Benchmark for C6H6CdN4O4 (P-1)

Volume. Calculations give 10.49 Å³/atom with r2SCAN+rVV10. Experiment gives 10.62 Å³/atom (223 K, diffraction).